{"compound": "LiMg2Ir3Ni3Ga3", "space_group": "Imm2", "method": "HSE06", "volume [Å³ per atom]": 13}
{"compound": "Sr2PdPtGe6", "space_group": "Amm2", "method": "LDA", "volume [Å³ per atom]": 20}
{"compound": "SrBi2O6", "space_group": "P-31m", "system": "+3% biaxial strain in the (10-10) plane", "method": "HSE06", "volume [Å³ per atom]": 17, "measured": "unstrained SrBi2O6 (P-31m): volume = 15.77 Å³/atom (diffraction)"}
{"compound": "ZnTiN2", "space_group": "I-42d", "system": "(001)-plane biaxial strain: +4.5%", "method": "SG4", "volume [Å³ per atom]": 12}